Simulation summary

Hf6CN3 (space group Pm) by DFT (PBEsol) -> mean atomic volume 13.8 Å³ per atom
MgZr2TiBi2 (space group Immm) by DFT (PBE) -> mean atomic volume 23.1 Å³ per atom
monoclinic Li2O4S, uniaxial strain ε = -3% along [010] by SevenNet-l3i5 (machine-learned potential) -> mean atomic volume 12.2 Å³ per atom [measured: unstrained Li2O4S (P21/c): volume = 11.70 Å³/atom (diffraction)]
TiReS3Se (space group P3m1) by DFT (LDA) (remark: doubtful) -> mean atomic volume 17.4 Å³ per atom
Ge4NbTi (space group F222) by PET-OMAD-S (machine-learned potential) -> mean atomic volume 15.7 Å³ per atom
hcp Ag by rSCAN -> mean atomic volume 17.2 Å³ per atom [measured: volume = 17.81 Å³/atom (diffraction)]
GeC2O6 (space group C222) by DFT (PBE) -> mean atomic volume 10.7 Å³ per atom
C5Hf4Ta (space group R-3m), +1% biaxial strain parallel to (10-10) by DFT (PBEsol) -> mean atomic volume 12.1 Å³ per atom